compound & symmetry & system & measured & method & remark & result \\
\hline
ordered PtGe$_{0.5}$Si$_{0.5}$ & P2$_{1}$/m & (001) in-plane biaxial strain of +1% & - & DFT-PBEsol & - & a 5.708 Å; unit-cell edge length b 3.673 Å; lattice constant c 5.972 Å; volumetric mass density 13.02 g/cm3; mean distance to the closest neighbouring atom 2.442 Å; d$_{min}$(Pt–first shell) 2.406 Å \\
InBN$_{2}$ & P3m1 & - & - & DFT-PBEsol & - & average electron effective mass 0.18 mₑ \\
TaWRu & P3m1 & - & - & DFT-r2SCAN & doubtful: it includes the strain energy of another functional's geometry & enthalpy of formation 0.18 eV atom⁻¹ \\
PtSb & P6$_{3}$/mmc & in the unit cell of PtBi & - & DFT-PBE & - & bulk modulus 73 GPa \\
ordered WS$_{1.25}$Se$_{0.75}$ & Cm & Cm-type order, 55% pairs of dissimilar atoms & - & DFT (LDA) & doubtful: it includes the strain energy of another functional's geometry & enthalpy of formation -0.87 eV atom⁻¹ \\
Au$_{4}$Co$_{2}$Pd$_{3}$Sb$_{3}$ & P3m1 & - & - & MACE-MPA-0 (machine-learned potential) & - & elastic constant C$_{11}$ 88.97 GPa; elastic constant C$_{12}$ 96.22 GPa; elastic constant C$_{13}$ 79.81 GPa; elastic constant C$_{33}$ 110.1 GPa; elastic constant C$_{44}$ -38.13 GPa \\
ScAlN2 & Cm & -1.5% biaxial strain in the (010) plane, other dimensions held & - & DFT-PBEsol & - & harmonic average of the effective mass of holes over crystal directions 2.708 mₑ \\
γ-GaSe & R3m & - & band gap 2.0 eV & DFT-HSE06 & - & computed bandgap 1.54 eV \\
MnBr$_{2}$ & - & 2D sheet, in the unit cell of MnCl$_{2}$ & - & DFT-r2SCAN & - & highest spin moment of any atom 4.495 μ_B \\
CuGe3Te4 & Cmmm & - & - & DFT-PBE & - & cell volume per atom 25.2 Å^3/atom \\
SiGe & P63/mmc & - & - & DFT-PBEsol & doubtful & average DOS within approximately ±0.2 eV of the Fermi level 0.345 states/eV per atom \\
InGa2As3 & Imm2 & - & - & DFT-PBEsol & - & cell volume per atom 24.4 Å^3/atom \\